Simulation summary

Be2SeS (P-4m2) by DFT (r2SCAN) -> density 3.386 g/cm³, mean distance to the nearest neighbour 2.155 Å, lattice constant a 3.551 Å, lattice constant c 5.019 Å, mean distance from the Be site to its 4 nearest neighbours 2.175 Å
C14H4Br6N4 (P-1) by r2SCAN+D3(BJ) (remark: doubtful) -> mean electron mass 4.74 m_e
CsK2I3 (P-3m1) by AM05 -> elastic constant C13 6.92 GPa, elastic constant C33 13.67 GPa, elastic constant C44 6.96 GPa, Poisson's ratio (Hill average) 0.273, longitudinal speed of sound in a polycrystal 2.178 km/s, transverse speed of sound in a polycrystal 1.217 km/s
TiMoCo3Al3 (P-4m2) by WC -> density of states within about 0.2 eV of the Fermi level 0.697 states/eV per atom
Hg3Be4S3Te4 (R3m) by DFT (r2SCAN) -> lattice constant a 4.023 Å, lattice constant c 71.91 Å, density 6.152 g/cm³, mean distance to the nearest neighbour 2.380 Å
MgCdZn4Se6 (P3m1), [1-100] axis strained uniaxially by -2.25% by DFT (PBEsol) -> calculated band gap 0.8 eV
BaCaAsH (P6_3mc), in the BaCaPH lattice by DFT (PBEsol) -> elastic constant C33 40.22 GPa, elastic constant C44 22.70 GPa, Poisson's ratio (Hill average) 0.316, longitudinal speed of sound in a polycrystal 3.937 km/s, transverse speed of sound in a polycrystal 2.043 km/s, elastic Debye temperature 231.0 K
Nb3TiC2Ge2 (P3m1) by PET-MAD-S 1.6 (machine-learned potential) -> shear modulus (Hill average) 82.76 GPa, Young's modulus (Hill average) 213.6 GPa, elastic constant C11 263.7 GPa, elastic constant C12 98.32 GPa, elastic constant C13 150.7 GPa, elastic constant C33 204.6 GPa
NiCu5Al4 (P3m1) by EAM (force field) -> elastic constant C44 20.97 GPa, Poisson's ratio (Hill average) 0.373, longitudinal speed of sound in a polycrystal 4.296 km/s, transverse speed of sound in a polycrystal 1.931 km/s, elastic Debye temperature 270.2 K
Pd2CoIn (P4/mmm) by DFT (r2SCAN) -> energy of formation -0.3 eV/atom
Pt3Rh2Al (Cmmm), in the Pt3Cu2Al lattice by DFT (r2SCAN) -> elastic Debye temperature 281.4 K
SbB3N4 (Cm) by DFT (PBEsol) -> density of states within about 0.2 eV of the Fermi level 0.156 states/eV per atom
FrCs3H4O4 (P1), P1 atomic arrangement with 40% mixed pairs by DFT (PBEsol) -> volume 18 Å³/atom
ZnMnGe (P4/nmm) by DFT (r2SCAN) (remark: not the ground state) -> density of states within about 0.2 eV of the Fermi level 0.413 states/eV per atom, spin polarisation near the Fermi level -7.64 %, largest spin moment on one atom 3.381 μB
W2V2S5Te3 (P3m1) by HSE06+D3(BJ) -> net moment 0.2 μB/atom
Mg3SSe2 (Immm) by MS0 -> volume 19 Å³/atom
C2H10N2O5 (P21212), at 2 GPa by r2SCAN+D3(BJ) -> lattice constant a 7.862 Å, lattice constant b 10.31 Å, density 1.686 g/cm³, mean distance to the nearest neighbour 1.096 Å, shortest distance from C to its first shell of neighbours 1.254 Å, longest distance from C to its first shell of neighbours 1.255 Å; vs lab value: C2H10N2O5 (P21212): a = 8.025, b = 10.3, c = 3.799 Å (diffraction, on the paper's own axes)
BeMn3Te4 (P-4m2) by DFT (PBEsol) (remark: not the ground state) -> volume 28 Å³/atom
In3Al2Ga2P2As5 (Cm) by DFT (PBEsol) -> mean electron mass 0.05 m_e
CCl3F3Ge (C2/m) by r2SCAN+D3(BJ) (remark: doubtful) -> mean electron mass 2.37 m_e
Nb3Ni4 (I4/mmm) by DFT (r2SCAN) -> volume 14 Å³/atom
Ta12RhAuSb2 (Pmm2), (001)-plane biaxial strain: +1.6% by DFT (r2SCAN) -> volume 18 Å³/atom
CaCu2Al (R-3m) by SevenNet-l3i5 (machine-learned potential) -> elastic constant C44 17.00 GPa, Poisson's ratio (Hill average) 0.296, longitudinal speed of sound in a polycrystal 4.755 km/s, transverse speed of sound in a polycrystal 2.558 km/s, elastic Debye temperature 315.3 K
Co2Ag2CuIr (C2/m) by HSEsol -> net moment 0.9 μB/atom
Ca2Al3Ga5 (Amm2), (010)-plane biaxial strain: +2% by optPBE-vdW (remark: doubtful) -> energy relative to the unstrained cell 5.045 meV/atom
NiCuCl6 (R-3) by DFT (PBEsol) -> volume 19 Å³/atom
Pd3Al (I4/mmm) by RPA@r2SCAN -> energy relative to the Pm-3m structure 15.19 meV/atom
UNiP2 (P4/nmm), (001)-plane biaxial strain: +1% by DFT (PBEsol) -> volume 15 Å³/atom
Mg3LuAl2N3O3 (C2/m) by HISS -> volume 10 Å³/atom
Ba2Mg2AgAu3Zn2 (C2) by DFT (r2SCAN) -> density of states within about 0.2 eV of the Fermi level 0.423 states/eV per atom
Co4Ga3Al (R-3m), at 3 GPa by DFT (PBEsol) -> calculated band gap 0.0 eV
CaGe2P2 (R-3m) by rev-vdW-DF2 -> calculated band gap 0.0 eV